Relaxed structures from a DFT study of W on La's site in La2O3 (Ia-3)

They can include metastable forms and reference structures, such as a clean host or a free molecule. Learned potentials proposed many of the starting structures, and made any amorphous part.

A periodic cell (La63O96W, charge +2, atomic moments summing to 0.9 μB), relaxed in r2SCAN:
160
Lattice="-11.3787 -11.3787 0 -11.3787 0 -11.3787 0 -11.3787 -11.3787" pbc="T T T"
La -22.707 -22.691 -22.73
O -12.854 -12.823 -21.582
O -15.891 -15.492 -21.29
O -18.542 -18.311 -21.167
La -14.547 -17.072 -19.916
La -13.87 -11.377 -19.913
La -17.059 -14.224 -19.583
La -11.337 -8.539 -19.61
O -9.617 -10.413 -18.915
O -18.525 -15.915 -18.658
O -15.579 -12.54 -18.654
O -18.271 -21.372 -18.648
O -15.959 -18.711 -18.529
O -12.517 -12.98 -18.535
O -21.149 -18.589 -18.256
O -15.472 -15.623 -18.224
O -12.854 -9.932 -18.243
La -14.222 -19.597 -17.067
La -22.74 -17.081 -17.068
La -17.067 -17.062 -17.062
La -19.912 -14.549 -17.073
La -14.214 -13.899 -17.069
La -17.055 -11.378 -17.076
La -11.329 -11.443 -17.093
La -8.476 -8.906 -17.114
O -15.522 -21.333 -15.96
O -18.657 -18.561 -15.936
O -12.956 -15.603 -15.897
O -9.758 -12.853 -15.901
O -15.459 -9.914 -15.91
O -10.188 -9.797 -15.7
O -12.545 -18.663 -15.599
O -18.229 -15.486 -15.6
O -15.883 -12.96 -15.59
O -12.538 -7.276 -15.617
O -15.611 -18.251 -15.477
O -21.291 -15.911 -15.483
O -9.902 -15.901 -15.507
O -12.796 -12.51 -15.516
O -7.142 -10.238 -15.537
La -17.074 -19.922 -14.553
La -11.373 -14.223 -14.543
La -19.583 -17.065 -14.224
La -13.903 -17.065 -14.221
La -14.543 -11.363 -14.228
La -8.849 -11.379 -14.217
La -3.164 -11.393 -14.215
La -13.889 -5.687 -14.225
La -11.375 -19.909 -13.902
La -17.072 -14.211 -13.896
La -5.679 -14.233 -13.883
La -11.371 -8.534 -13.913
O -15.611 -15.882 -12.967
O -7.138 -12.532 -12.969
O -12.841 -10.209 -12.969
O -9.914 -6.841 -12.964
O -12.798 -21.621 -12.928
O -9.901 -18.235 -12.938
O -18.523 -12.518 -12.914
O -4.506 -9.795 -12.858
O -12.542 -15.469 -12.844
O -10.212 -12.953 -12.846
O -15.927 -9.792 -12.83
O -6.85 -7.266 -12.849
O -12.535 -4.1 -12.831
O -21.569 -12.958 -12.747
O -9.79 -9.905 -12.567
O -12.958 -18.531 -12.548
O -18.657 -15.568 -12.513
O -7.263 -15.614 -12.539
O -15.524 -12.803 -12.486
O -4.081 -12.841 -12.534
O -12.946 -7.148 -12.537
La -8.579 -19.567 -11.38
La -17.072 -17.068 -11.386
La -11.393 -17.05 -11.378
La -14.219 -14.537 -11.376
La -8.525 -13.887 -11.376
La -17.052 -11.385 -11.372
La -11.371 -11.369 -11.378
La -5.681 -11.377 -11.375
La -2.841 -8.856 -11.376
La -14.22 -8.848 -11.38
La -8.536 -8.202 -11.378
La -17.06 -5.701 -11.37
La -11.367 -5.678 -11.377
La -14.201 -3.166 -11.368
La -19.86 -13.85 -11.332
O -9.791 -15.602 -10.221
O -12.964 -12.828 -10.221
O -7.265 -9.912 -10.225
O -15.5 -7.168 -10.197
O -4.101 -7.133 -10.224
O -9.773 -4.168 -10.191
O -10.234 -18.639 -9.933
O -15.96 -15.422 -9.916
O -6.835 -12.961 -9.915
O -19.066 -10.135 -9.881
O -12.558 -9.795 -9.91
O -1.141 -9.774 -9.912
O -10.217 -7.258 -9.913
O -12.859 -15.886 -9.799
O -18.272 -12.768 -9.802
O -9.909 -12.534 -9.799
O -15.652 -10.207 -9.794
O -4.206 -10.218 -9.792
O -7.151 -6.84 -9.79
O -12.815 -4.502 -9.757
O -9.618 -0.963 -9.533
La -11.373 -14.214 -8.865
La -5.685 -8.534 -8.867
La -17.077 -8.557 -8.813
La -11.333 -2.836 -8.837
La -8.857 -17.059 -8.539
W -19.585 -11.378 -8.534
La -13.895 -11.378 -8.532
La -8.194 -11.379 -8.533
La -8.862 -5.698 -8.533
La -3.172 -5.685 -8.53
La -5.701 -2.822 -8.255
La -11.376 -8.544 -8.203
O -15.65 -12.552 -7.275
O -9.912 -10.224 -7.272
O -12.858 -6.87 -7.266
O -1.438 -6.872 -7.311
O -7.166 -4.447 -7.284
O -10.212 -15.501 -7.157
O -12.556 -12.962 -7.156
O -6.837 -9.792 -7.153
O -4.516 -7.266 -7.158
O -7.69 -1.246 -7.191
O -10.236 -4.121 -7.136
O -4.123 -4.211 -6.87
O -7.26 -12.844 -6.845
O -12.965 -9.927 -6.844
O -9.793 -7.157 -6.849
La -14.218 -13.909 -5.687
La -17.045 -11.372 -5.699
La -11.372 -11.386 -5.691
La -8.531 -8.87 -5.692
La -2.826 -8.211 -5.704
La -11.393 -5.709 -5.688
La -5.685 -5.679 -5.7
La -8.58 -3.195 -5.691
O -9.791 -12.85 -4.503
O -7.268 -7.143 -4.532
O -1.563 -4.228 -4.533
O -10.217 -9.803 -4.223
O -6.857 -4.079 -4.244
O -4.545 -1.585 -4.238
O -12.841 -12.543 -4.098
O -7.14 -10.224 -4.104
O -4.218 -6.836 -4.128
La -11.371 -14.218 -3.157
La -5.683 -8.524 -3.188
La -8.85 -11.374 -2.854
La -8.195 -5.689 -2.846
O -4.215 -4.542 -1.562
O -6.857 -7.3 -1.447
O -9.76 -9.905 -1.169

A periodic cell (La31O48W, charge +3), relaxed in HSE06:
80
Lattice="0 0 -11.3787 0 11.3787 0 11.3787 0 0" pbc="T T T"
La 8.545 8.221 -11.37
La 2.897 8.921 -11.335
O 7.242 4.233 -10.203
O 1.587 7.247 -10.179
O 9.915 9.943 -10.197
O 3.75 1.235 -9.864
O 10.211 1.602 -9.922
O 1.135 4.156 -9.935
O 6.789 7.339 -9.913
O 7.128 1.184 -9.805
O 4.204 4.449 -9.793
O 9.904 6.889 -9.759
O 4.448 10.098 -9.713
O 1.841 10.491 -9.473
La 5.695 2.841 -8.843
La 11.376 8.51 -8.826
W 3.221 0.001 -8.537
La 8.891 0.002 -8.535
La 2.509 5.69 -8.537
La 8.188 5.688 -8.537
La 11.375 2.869 -8.247
La 5.692 8.536 -8.23
O 1.841 0.894 -7.604
O 4.447 1.28 -7.36
O 9.904 4.491 -7.311
O 4.203 6.928 -7.278
O 7.127 10.193 -7.271
O 6.788 4.041 -7.158
O 10.209 9.776 -7.15
O 3.745 10.145 -7.21
O 1.134 7.222 -7.137
O 9.917 1.436 -6.874
O 1.587 4.132 -6.894
O 7.243 7.146 -6.87
La 2.896 2.458 -5.737
La 8.544 3.159 -5.705
La 5.673 5.698 -5.689
La 11.369 5.652 -5.679
La 2.772 8.171 -5.686
La 8.532 8.834 -5.687
La 0.007 11.288 -5.674
La 5.745 11.377 -5.689
O 7.254 1.425 -4.586
O 4.084 4.181 -4.572
O 9.814 7.146 -4.517
O 1.606 9.895 -4.489
O 1.202 1.574 -4.34
O 4.243 1.137 -4.178
O 10.195 4.086 -4.238
O 4.5 7.286 -4.234
O 6.841 9.8 -4.228
O 7.139 4.51 -4.128
O 1.472 6.849 -4.131
O 9.948 10.229 -4.123
La 5.677 2.85 -3.192
La 0.005 8.518 -3.146
La 2.536 0.002 -2.847
La 8.203 -0.001 -2.847
La 3.179 5.689 -2.847
La 8.845 5.69 -2.847
La 0.005 2.861 -2.547
La 5.678 8.529 -2.501
O 9.948 1.149 -1.572
O 1.472 4.53 -1.563
O 7.139 6.868 -1.564
O 6.843 1.58 -1.466
O 4.5 4.094 -1.459
O 10.197 7.291 -1.455
O 4.242 10.241 -1.517
O 1.203 9.804 -1.355
O 1.605 1.484 -1.205
O 9.814 4.233 -1.178
O 4.083 7.197 -1.124
O 7.254 9.955 -1.107
La 5.741 0.002 -0.006
La 0.007 0.089 -0.019
La 8.535 2.546 -0.006
La 2.773 3.208 -0.008
La 5.672 5.684 -0.003
La 11.368 5.726 -0.013

A periodic cell (La31O48W, charge +2, net moment 1 μB), relaxed in HSE06:
80
Lattice="0 0 -11.3787 0 11.3787 0 11.3787 0 0" pbc="T T T"
La 0.033 0.075 -11.369
La 8.544 8.216 -11.367
La 5.715 11.353 -11.37
La 2.891 8.916 -11.335
O 7.249 4.23 -10.21
O 1.586 7.214 -10.191
O 9.895 9.942 -10.208
O 3.691 1.234 -9.876
O 10.204 1.598 -9.915
O 1.134 4.139 -9.934
O 6.801 7.318 -9.913
O 7.115 1.175 -9.802
O 4.204 4.447 -9.792
O 9.911 6.89 -9.772
O 4.495 9.978 -9.815
O 1.766 10.413 -9.541
La 5.675 2.821 -8.821
La 0.029 8.542 -8.844
W 3.165 -0.001 -8.539
La 2.506 5.686 -8.54
La 8.194 5.687 -8.541
La 8.882 11.375 -8.54
La 5.674 8.553 -8.258
La 0.028 2.831 -8.235
O 1.766 0.966 -7.542
O 4.49 1.39 -7.268
O 9.909 4.484 -7.307
O 4.203 6.925 -7.289
O 7.114 10.198 -7.279
O 6.801 4.054 -7.165
O 10.204 9.775 -7.163
O 3.686 10.138 -7.208
O 1.134 7.233 -7.145
O 9.894 1.431 -6.871
O 1.587 4.161 -6.888
O 7.25 7.142 -6.87
La 5.716 0.019 -5.709
La 2.89 2.458 -5.743
La 8.546 3.158 -5.711
La 5.676 5.702 -5.697
La 11.364 5.654 -5.693
La 2.776 8.176 -5.698
La 8.524 8.843 -5.695
La 0.031 11.299 -5.709
O 7.247 1.427 -4.589
O 4.096 4.199 -4.56
O 9.807 7.149 -4.523
O 1.602 9.889 -4.497
O 1.182 1.562 -4.323
O 4.236 1.137 -4.159
O 10.199 4.087 -4.241
O 4.502 7.29 -4.242
O 6.842 9.798 -4.228
O 7.144 4.514 -4.133
O 1.467 6.85 -4.136
O 9.946 10.228 -4.135
La 5.679 2.846 -3.195
La 11.376 8.526 -3.155
La 8.85 5.687 -2.852
La 2.523 11.376 -2.851
La 8.2 11.377 -2.85
La 3.178 5.686 -2.85
La 11.375 2.846 -2.543
La 5.679 8.526 -2.505
O 9.945 1.143 -1.566
O 1.467 4.523 -1.567
O 7.146 6.859 -1.568
O 6.843 1.576 -1.473
O 4.502 4.084 -1.458
O 10.198 7.285 -1.458
O 4.236 10.236 -1.543
O 1.182 9.812 -1.377
O 1.603 1.484 -1.204
O 9.806 4.226 -1.178
O 4.096 7.174 -1.141
O 7.249 9.947 -1.114
La 8.527 2.53 -0.006
La 2.775 3.198 -0.003
La 5.677 5.673 -0.004
La 11.366 5.716 -0.008

A periodic cell (La31O48W, charge +1), relaxed in HSE06:
80
Lattice="0 0 -11.3787 0 11.3787 0 11.3787 0 0" pbc="T T T"
La 2.744 3.22 -11.368
La 5.666 5.713 -11.367
La 8.516 8.218 -11.352
La 5.734 11.275 -11.369
O 7.213 4.195 -10.214
O 1.588 7.293 -10.183
O 4.824 9.495 -10.164
O 9.925 9.945 -10.2
O 3.914 1.297 -10.137
O 10.179 1.628 -9.943
O 1.084 4.237 -9.936
O 6.918 7.188 -9.902
O 7.116 1.17 -9.8
O 4.193 4.474 -9.806
O 9.938 6.896 -9.731
O 1.868 10.753 -9.591
La 5.706 2.868 -8.905
La 11.372 8.513 -8.828
W 2.801 0.709 -8.739
La 8.887 0.014 -8.54
La 2.489 5.706 -8.522
La 8.187 5.686 -8.535
La 11.356 2.893 -8.268
La 5.652 8.544 -8.181
O 4.103 1.432 -7.499
O 1.51 1.054 -7.413
O 9.894 4.515 -7.275
O 4.197 6.779 -7.278
O 7.191 10.231 -7.305
O 6.775 3.994 -7.161
O 1.119 7.252 -7.151
O 10.226 9.789 -7.154
O 9.844 1.456 -6.869
O 1.546 4.193 -6.86
O 7.281 7.111 -6.841
O 4.384 9.638 -6.491
La 2.807 2.535 -5.662
La 8.532 3.153 -5.685
La 5.674 5.676 -5.692
La 11.35 5.692 -5.677
La 2.856 8.175 -5.658
La 8.525 8.851 -5.703
La 5.683 11.289 -5.723
La 11.349 11.323 -5.665
O 4.074 4.182 -4.554
O 7.278 1.46 -4.529
O 9.79 7.167 -4.511
O 1.561 9.91 -4.494
O 1.144 1.608 -4.292
O 4.209 1.179 -4.206
O 10.189 4.114 -4.223
O 4.537 7.196 -4.189
O 6.87 9.808 -4.235
O 7.135 4.511 -4.105
O 1.433 6.829 -4.058
O 9.929 10.228 -4.126
La 5.68 2.821 -3.182
La 11.375 8.537 -3.146
La 2.52 0.005 -2.864
La 8.195 0.007 -2.864
La 3.176 5.67 -2.842
La 8.833 5.706 -2.846
La 11.361 2.886 -2.53
La 5.693 8.523 -2.541
O 9.94 1.179 -1.582
O 1.441 4.543 -1.552
O 7.13 6.864 -1.564
O 4.244 10.242 -1.64
O 6.85 1.563 -1.474
O 4.5 4.087 -1.45
O 10.17 7.311 -1.445
O 1.176 9.846 -1.396
O 1.584 1.507 -1.224
O 9.782 4.26 -1.163
O 4.075 7.165 -1.174
O 7.299 9.922 -1.164
La 0.008 0.105 -0.043
La 8.504 2.529 -0.024
La 11.362 5.758 -0.019
La 2.962 8.881 -0.005

A periodic cell (La31O48W, net moment 1 μB), relaxed in HSE06:
80
Lattice="0 0 -11.3787 0 11.3787 0 11.3787 0 0" pbc="T T T"
La 0.075 0.129 -11.353
La 5.661 5.713 -11.362
La 2.939 8.917 -11.359
La 5.734 11.277 -11.357
La 2.736 3.195 -11.336
La 8.523 8.226 -11.343
O 3.935 1.239 -10.151
O 7.216 4.207 -10.219
O 1.596 7.279 -10.192
O 4.845 9.472 -10.168
O 9.899 9.959 -10.202
O 10.158 1.647 -9.928
O 1.072 4.24 -9.929
O 6.925 7.188 -9.896
O 7.112 1.169 -9.792
O 4.184 4.485 -9.807
O 9.949 6.918 -9.739
O 1.73 10.631 -9.675
La 5.664 2.85 -8.88
W 2.756 0.685 -8.783
La 0.037 8.58 -8.848
La 8.88 0.017 -8.544
La 2.481 5.709 -8.524
La 8.201 5.682 -8.543
La 0.017 2.854 -8.27
La 5.659 8.541 -8.179
O 4.144 1.544 -7.457
O 1.509 0.959 -7.382
O 9.905 4.51 -7.279
O 4.199 6.776 -7.278
O 7.187 10.233 -7.31
O 6.793 4.003 -7.161
O 1.128 7.271 -7.156
O 10.218 9.788 -7.155
O 9.844 1.453 -6.863
O 1.542 4.204 -6.858
O 7.282 7.109 -6.84
O 4.392 9.632 -6.482
La 5.663 11.32 -5.754
La 2.825 2.523 -5.702
La 8.542 3.157 -5.692
La 5.676 5.667 -5.692
La 11.347 5.699 -5.692
La 2.859 8.171 -5.653
La 8.518 8.857 -5.701
La 11.356 11.323 -5.668
O 4.084 4.182 -4.55
O 7.279 1.466 -4.536
O 9.784 7.167 -4.511
O 1.562 9.898 -4.495
O 1.139 1.594 -4.294
O 4.216 1.175 -4.201
O 10.193 4.123 -4.228
O 4.54 7.19 -4.187
O 6.866 9.816 -4.238
O 7.139 4.514 -4.104
O 1.432 6.824 -4.057
O 9.924 10.217 -4.12
La 5.678 2.821 -3.182
La 11.376 8.542 -3.14
La 2.519 0.007 -2.871
La 8.201 0.012 -2.86
La 3.176 5.663 -2.828
La 8.835 5.708 -2.842
La 11.362 2.88 -2.533
La 5.685 8.53 -2.536
O 9.936 1.204 -1.586
O 7.128 6.866 -1.565
O 4.243 10.251 -1.634
O 6.845 1.559 -1.474
O 1.443 4.538 -1.537
O 4.505 4.081 -1.445
O 10.17 7.315 -1.446
O 1.174 9.854 -1.413
O 1.599 1.517 -1.25
O 9.781 4.268 -1.161
O 4.07 7.166 -1.174
O 7.3 9.921 -1.172
La 8.5 2.532 -0.022
La 11.365 5.766 -0.01

A periodic cell (La31O48W, charge -1, net moment 2 μB), relaxed in HSE06 with forces of up to 0.16 eV/Å left:
80
Lattice="0 0 -11.3787 0 11.3787 0 11.3787 0 0" pbc="T T T"
La 8.546 8.228 -11.367
La 5.648 0.054 -11.307
La 2.817 8.882 -11.349
O 4.398 1.761 -10.595
O 7.288 4.273 -10.235
O 1.55 7.159 -10.23
O 9.834 9.938 -10.213
O 10.221 1.604 -9.918
O 1.132 4.109 -9.923
O 6.799 7.37 -9.919
O 7.186 1.156 -9.765
O 4.206 4.61 -9.806
O 9.9 6.854 -9.811
O 1.499 10.364 -9.804
O 4.17 9.84 -9.632
La 5.661 2.851 -8.893
La 0.063 8.569 -8.791
La 2.487 5.679 -8.555
La 8.203 5.716 -8.53
La 8.878 11.363 -8.533
La 0.038 2.805 -8.225
La 5.641 8.568 -8.187
W 2.683 10.655 -8.228
O 1.755 0.781 -7.4
O 9.952 4.466 -7.335
O 4.193 6.872 -7.273
O 7.136 10.224 -7.283
O 6.934 4.197 -7.176
O 1.07 7.119 -7.157
O 10.141 9.741 -7.146
O 9.908 1.423 -6.877
O 4.855 1.927 -6.901
O 1.599 4.107 -6.883
O 4.064 10.07 -6.88
O 7.224 7.18 -6.845
La 2.74 8.236 -5.789
La 5.712 0.083 -5.737
La 2.948 2.474 -5.718
La 8.53 3.156 -5.727
La 11.374 5.626 -5.688
La 5.665 5.686 -5.712
La 8.504 8.856 -5.675
La 0.1 11.229 -5.743
O 7.316 1.472 -4.516
O 4.077 4.225 -4.523
O 9.781 7.111 -4.536
O 1.602 9.867 -4.428
O 1.181 1.533 -4.289
O 10.178 4.068 -4.248
O 1.439 6.843 -4.157
O 4.533 7.302 -4.246
O 6.85 9.825 -4.218
O 4.245 1.145 -4.056
O 7.14 4.523 -4.131
O 9.942 10.173 -4.111
La 5.699 2.853 -3.168
La 11.374 8.505 -3.162
La 3.18 5.735 -2.878
La 8.842 5.677 -2.853
La 2.518 11.375 -2.829
La 8.205 11.377 -2.839
La 0.002 2.834 -2.554
La 5.672 8.569 -2.508
O 9.926 1.17 -1.582
O 1.438 4.559 -1.642
O 7.146 6.872 -1.598
O 6.869 1.573 -1.46
O 4.547 4.193 -1.514
O 10.195 7.262 -1.467
O 4.215 10.222 -1.497
O 1.134 9.793 -1.423
O 1.575 1.491 -1.205
O 9.785 4.216 -1.186
O 4.099 7.196 -1.151
O 7.279 9.921 -1.155
La 0.008 0.045 -0.007
La 8.524 2.522 -0.003
La 2.865 3.218 -0.047
La 5.681 5.723 -0.008
La 11.351 5.694 0

A periodic cell (La31O48W, charge -2, net moment 3 μB), relaxed in HSE06:
80
Lattice="0 0 -11.3787 0 11.3787 0 11.3787 0 0" pbc="T T T"
La 8.529 2.532 -11.374
La 11.334 5.71 -11.374
La 5.706 0.002 -11.256
La 8.479 8.277 -11.306
La 2.82 8.883 -11.349
O 4.392 1.727 -10.559
O 7.283 4.263 -10.25
O 1.549 7.156 -10.237
O 9.908 9.926 -10.245
O 10.229 1.592 -9.93
O 1.121 4.099 -9.925
O 6.776 7.235 -9.897
O 4.188 4.59 -9.812
O 9.892 6.866 -9.794
O 1.497 10.383 -9.811
O 7.208 1.246 -9.749
O 4.11 9.829 -9.602
La 5.659 2.848 -8.892
La 0.068 8.581 -8.805
La 2.484 5.678 -8.558
La 8.821 11.307 -8.587
La 8.191 5.708 -8.543
La 0.024 2.782 -8.225
La 5.713 8.639 -8.244
W 2.682 10.658 -8.225
O 1.751 0.797 -7.402
O 9.956 4.455 -7.331
O 4.186 6.861 -7.288
O 6.927 4.201 -7.172
O 1.069 7.117 -7.16
O 10.134 9.724 -7.159
O 7.154 10.261 -7.178
O 9.901 1.42 -6.866
O 4.845 1.933 -6.889
O 1.597 4.103 -6.882
O 7.242 7.196 -6.855
O 4.071 10.084 -6.879
La 2.755 8.238 -5.815
La 0.091 11.224 -5.763
La 5.708 0.082 -5.715
La 2.94 2.476 -5.713
La 8.526 3.151 -5.737
La 11.374 5.623 -5.691
La 5.661 5.709 -5.733
La 8.499 8.865 -5.666
O 7.309 1.486 -4.507
O 4.074 4.232 -4.53
O 9.789 7.11 -4.53
O 1.614 9.867 -4.435
O 1.175 1.529 -4.291
O 4.528 7.308 -4.255
O 10.176 4.068 -4.249
O 1.442 6.839 -4.159
O 6.842 9.83 -4.211
O 7.135 4.534 -4.123
O 9.953 10.179 -4.118
O 4.239 1.154 -4.04
La 5.699 2.853 -3.159
La 11.374 8.506 -3.162
La 3.176 5.73 -2.88
La 8.215 0.003 -2.842
La 8.838 5.7 -2.841
La 2.527 11.372 -2.826
La 0.009 2.842 -2.56
La 5.679 8.569 -2.515
O 9.941 1.183 -1.596
O 1.435 4.565 -1.641
O 7.131 6.872 -1.588
O 6.893 1.579 -1.454
O 4.531 4.172 -1.517
O 10.199 7.277 -1.464
O 4.227 10.205 -1.484
O 1.154 9.79 -1.437
O 1.584 1.492 -1.216
O 9.786 4.23 -1.192
O 4.086 7.189 -1.159
O 7.299 9.919 -1.233
La 0.012 0.042 -0.015
La 2.87 3.191 -0.04
La 5.675 5.707 -0.005

A periodic cell (La31O48W, charge -3, net moment 2 μB), relaxed in HSE06:
80
Lattice="0 0 -11.3787 0 11.3787 0 11.3787 0 0" pbc="T T T"
La 8.504 8.239 -11.354
La 0.059 0.126 -11.313
La 2.743 3.045 -11.321
La 5.653 5.692 -11.347
O 7.24 4.237 -10.212
O 1.583 7.209 -10.224
O 4.77 9.484 -10.169
O 9.817 9.947 -10.182
O 3.944 1.24 -9.952
O 10.055 1.665 -9.936
O 1.016 4.267 -9.947
O 6.919 7.228 -9.891
O 7.08 1.173 -9.805
O 4.181 4.489 -9.8
O 9.94 6.907 -9.791
O 1.59 10.304 -9.729
W 2.358 0.614 -9.069
La 0.019 8.562 -8.874
La 5.647 2.821 -8.819
La 8.851 0.03 -8.552
La 2.478 5.671 -8.553
La 8.205 5.696 -8.532
La 0.092 2.786 -8.337
La 5.645 8.577 -8.195
O 1.609 0.979 -7.326
O 9.912 4.566 -7.261
O 4.203 6.776 -7.299
O 7.196 10.233 -7.309
O 6.896 4.127 -7.182
O 1.134 7.268 -7.169
O 10.238 9.791 -7.164
O 9.835 1.446 -6.861
O 4.774 1.87 -6.933
O 1.578 4.216 -6.857
O 7.269 7.145 -6.821
O 4.371 9.661 -6.523
La 5.667 0.007 -5.743
La 2.908 2.505 -5.728
La 8.535 3.169 -5.704
La 5.678 5.645 -5.697
La 11.367 5.676 -5.717
La 2.873 8.181 -5.668
La 8.53 8.874 -5.705
La 0.034 11.349 -5.69
O 7.317 1.46 -4.496
O 4.077 4.192 -4.501
O 9.794 7.172 -4.535
O 1.582 9.893 -4.526
O 1.138 1.598 -4.294
O 10.178 4.136 -4.253
O 4.205 1.118 -4.171
O 4.546 7.192 -4.209
O 6.919 9.775 -4.214
O 7.14 4.54 -4.113
O 1.444 6.832 -4.066
O 9.957 10.232 -4.129
La 0.028 8.567 -3.163
La 5.616 2.762 -3.104
La 8.834 5.718 -2.865
La 8.219 0.009 -2.839
La 2.554 0.066 -2.802
La 3.182 5.647 -2.811
La 11.344 2.861 -2.55
La 5.694 8.522 -2.539
O 4.216 10.12 -1.666
O 9.896 1.227 -1.601
O 1.442 4.518 -1.57
O 7.141 6.859 -1.562
O 6.9 1.556 -1.477
O 4.582 4.178 -1.454
O 10.171 7.338 -1.477
O 1.175 9.833 -1.435
O 1.453 1.528 -1.283
O 9.764 4.286 -1.191
O 4.082 7.133 -1.173
O 7.265 9.922 -1.176
La 8.476 2.545 -0.025
La 11.372 5.745 -0.04
La 2.908 8.859 -0.007
La 5.606 11.361 -0.02

A periodic cell (La31O48W, charge -3), relaxed in HSE06:
80
Lattice="0 0 -11.3787 0 11.3787 0 11.3787 0 0" pbc="T T T"
La 0.091 0.158 -11.277
La 5.638 5.675 -11.345
La 8.501 8.224 -11.345
La 5.649 11.31 -11.316
La 2.664 3.052 -11.231
O 7.215 4.227 -10.224
O 1.574 7.22 -10.237
O 4.801 9.464 -10.161
O 9.812 9.939 -10.189
O 3.936 1.244 -10.013
O 10.015 1.727 -9.976
O 1.03 4.27 -9.944
O 6.906 7.21 -9.89
O 7.077 1.151 -9.796
O 4.17 4.499 -9.781
O 9.935 6.906 -9.793
O 1.625 10.271 -9.736
W 2.298 0.605 -9.111
La 0.011 8.574 -8.883
La 5.627 2.807 -8.826
La 8.879 0.037 -8.564
La 2.466 5.689 -8.545
La 8.203 5.681 -8.536
La 0.152 2.692 -8.363
La 5.652 8.57 -8.169
O 1.727 0.975 -7.275
O 4.202 6.788 -7.287
O 7.193 10.25 -7.301
O 6.885 4.129 -7.192
O 9.881 4.602 -7.222
O 1.134 7.276 -7.172
O 10.221 9.767 -7.162
O 9.841 1.436 -6.869
O 4.798 1.874 -6.904
O 1.606 4.23 -6.848
O 7.263 7.155 -6.83
O 4.378 9.668 -6.496
La 5.675 0.014 -5.728
La 2.893 2.505 -5.729
La 8.562 3.177 -5.736
La 5.679 5.658 -5.707
La 11.368 5.669 -5.724
La 2.87 8.168 -5.669
La 8.53 8.884 -5.698
La 0.043 11.35 -5.742
O 7.337 1.465 -4.487
O 4.097 4.213 -4.505
O 9.792 7.178 -4.532
O 1.573 9.88 -4.534
O 1.122 1.575 -4.31
O 10.19 4.131 -4.249
O 4.549 7.204 -4.193
O 6.909 9.779 -4.187
O 4.219 1.15 -4.081
O 7.153 4.532 -4.131
O 1.453 6.831 -4.056
O 9.951 10.241 -4.136
La 5.683 2.822 -3.177
La 0.007 8.559 -3.167
La 2.491 0.003 -2.881
La 8.838 5.726 -2.87
La 8.216 0.005 -2.828
La 3.18 5.633 -2.806
La 11.353 2.858 -2.556
La 5.686 8.534 -2.517
O 9.888 1.258 -1.623
O 1.421 4.531 -1.568
O 7.124 6.858 -1.575
O 4.218 10.23 -1.624
O 6.801 1.53 -1.474
O 4.585 4.091 -1.46
O 10.158 7.333 -1.479
O 1.183 9.817 -1.461
O 1.565 1.523 -1.358
O 9.748 4.294 -1.198
O 4.072 7.138 -1.176
O 7.261 9.916 -1.14
La 8.453 2.554 -0.048
La 11.36 5.747 -0.043
La 2.895 8.877 -0.006

A periodic cell (La31O48W, charge -2, net moment 1 μB), relaxed in HSE06:
80
Lattice="0 0 -11.3787 0 11.3787 0 11.3787 0 0" pbc="T T T"
La 5.653 5.675 -11.353
La 0.067 0.134 -11.324
La 2.683 3.116 -11.256
La 8.503 8.224 -11.342
La 5.673 11.294 -11.325
O 7.229 4.218 -10.221
O 1.583 7.229 -10.224
O 4.797 9.464 -10.16
O 9.835 9.954 -10.194
O 3.937 1.238 -10.079
O 10.062 1.675 -9.948
O 1.02 4.282 -9.94
O 6.907 7.201 -9.895
O 7.085 1.157 -9.787
O 4.174 4.506 -9.796
O 9.938 6.912 -9.787
O 1.6 10.333 -9.754
W 2.375 0.631 -9.09
La 0.02 8.569 -8.878
La 5.635 2.821 -8.824
La 8.864 0.026 -8.551
La 2.475 5.694 -8.534
La 8.203 5.686 -8.537
La 0.098 2.784 -8.328
La 5.65 8.565 -8.17
O 1.624 0.977 -7.345
O 9.917 4.554 -7.266
O 4.201 6.786 -7.282
O 7.19 10.242 -7.297
O 6.888 4.118 -7.189
O 1.135 7.275 -7.168
O 10.233 9.793 -7.169
O 9.847 1.446 -6.874
O 4.756 1.847 -6.94
O 1.579 4.22 -6.845
O 7.269 7.146 -6.829
O 4.374 9.663 -6.497
La 5.668 0.004 -5.729
La 2.9 2.512 -5.729
La 8.557 3.167 -5.723
La 5.681 5.661 -5.705
La 11.364 5.68 -5.717
La 2.869 8.172 -5.662
La 8.528 8.878 -5.704
La 0.021 11.349 -5.708
O 7.33 1.468 -4.493
O 4.091 4.204 -4.512
O 9.788 7.171 -4.531
O 1.569 9.889 -4.526
O 1.134 1.583 -4.306
O 10.192 4.128 -4.248
O 4.547 7.198 -4.193
O 6.913 9.776 -4.193
O 4.217 1.158 -4.088
O 7.148 4.527 -4.125
O 1.446 6.822 -4.058
O 9.947 10.234 -4.131
La 5.683 2.82 -3.171
La 0.008 8.549 -3.165
La 2.499 0.004 -2.876
La 8.837 5.713 -2.862
La 8.209 0.005 -2.836
La 3.176 5.641 -2.813
La 11.356 2.862 -2.551
La 5.683 8.531 -2.525
O 9.908 1.23 -1.605
O 1.427 4.524 -1.555
O 7.127 6.858 -1.574
O 4.224 10.232 -1.623
O 6.815 1.54 -1.465
O 10.154 7.332 -1.476
O 1.171 9.826 -1.452
O 4.541 4.071 -1.443
O 1.57 1.515 -1.312
O 9.758 4.279 -1.187
O 4.077 7.136 -1.177
O 7.27 9.915 -1.145
La 8.468 2.539 -0.033
La 11.359 5.762 -0.042
La 2.904 8.874 -0.007
